Calculated properties

compound	space group	method	remark	K/G	P-wave velocity V_P [km/s]	shear-wave speed c_s [km/s]	Debye velocity [km/s]	Debye temperature (Θ_D) [K]	minimum lattice thermal conductivity κ_min [W/(m K)]	experimental value
tetragonal perovskite lead titanate	-	r²SCAN	-	1.66	4.16	2.40	2.67	336	0.89	Debye temperature = 337 K (polycrystal, calorimetric, specific heat)
ZnMgS₂	P3m1	r²SCAN	-	2.62	5.81	2.92	3.28	353	0.85	-
InCu₆O₈Cl	Fm-3m	r²SCAN	metallic, and in good metals electrons carry most of the heat	3.05	6.38	3.05	3.43	448	1.3	-
LaGe₃	R-3m	r²SCAN	metallic, and in good metals electrons carry most of the heat	2.08	4.14	2.24	2.50	266	0.61	-
indium oxychloride	Pmmn	r2SCAN+rVV10	-	1.54	3.84	2.27	2.51	278	0.65	-
VSbTe₄	C2/m	r2SCAN+rVV10	metallic, and in good metals electrons carry most of the heat	2.24	2.80	1.48	1.66	159	0.33	-
fresnoite-type V₃Cs₂O₈	-	r2SCAN+U	-	2.00	4.38	2.40	2.67	300	0.73	-
In₃La₈	C2/m	r²SCAN	metallic, and in good metals electrons carry most of the heat	1.78	3.02	1.71	1.90	177	0.35	-
Al₄Ni₂Co	R-3m	r²SCAN	metallic, and in good metals electrons carry most of the heat	1.42	7.59	4.57	5.06	643	1.7	-
GST124	Pbam	r2SCAN+rVV10	-	2.55	2.27	1.15	1.29	120	0.25	GeSb2Te4 (trigonal layered septuple-layer structure with Ge/Sb site disorder, R-3m): Debye temperature = 164 K (single crystal, calorimetric, low-temperature heat capacity fit)
GaRh₄Sc₅	P4/mmm	r²SCAN	metallic, and in good metals electrons carry most of the heat	2.30	5.49	2.88	3.22	373	0.95	-
SmPS	Pnma	r²SCAN	-	1.58	5.25	3.08	3.41	367	0.83	-
La₃NTeSe	P2₁/m	r2SCAN+rVV10	metallic, and in good metals electrons carry most of the heat	1.74	3.82	2.18	2.42	231	0.47	-
Ga₂ZnTa	I-4m2	r²SCAN	metallic, and in good metals electrons carry most of the heat	1.57	5.02	2.94	3.26	390	0.98	-
PtRhMg₄Ge₂	P-6m2	r²SCAN	metallic, and in good metals electrons carry most of the heat	1.66	5.26	3.04	3.38	388	0.94	-
AlSr₂O₄	I4/mmm	r²SCAN	metallic, and in good metals electrons carry most of the heat	1.96	6.55	3.61	4.02	511	1.4	-
Fe₃(SO₄)₄·2H₂O	P2₁/c	r2SCAN+U	-	1.47	5.86	3.51	3.88	524	1.5	-
Al₃Sc₁₂Y	P4/mmm	r²SCAN	metallic, and in good metals electrons carry most of the heat	1.58	5.91	3.46	3.84	401	0.88	-
Bi₃Pd₂	R-3c	r2SCAN+rVV10	metallic, and in good metals electrons carry most of the heat	11.4	2.90	0.81	0.93	94	0.29	-
Cu₂SrBaO₄	P4/mmm	r²SCAN	-	1.73	5.85	3.34	3.72	458	1.2	-
FeCu₂GeS₄	I-4	r²SCAN	-	2.31	5.45	2.86	3.19	360	0.89	-
C₄H₆FeO₆	P2₁2₁2₁	r2SCAN+U+rVV10	-	2.46	5.03	2.58	2.89	413	1.3	-
ytterbium oxyselenide	P-3m1	r²SCAN	-	1.91	4.47	2.48	2.77	323	0.81	-
Ga₂Ti₃	P4/mbm	r²SCAN	metallic, and in good metals electrons carry most of the heat	1.65	6.22	3.60	4.00	468	1.2	-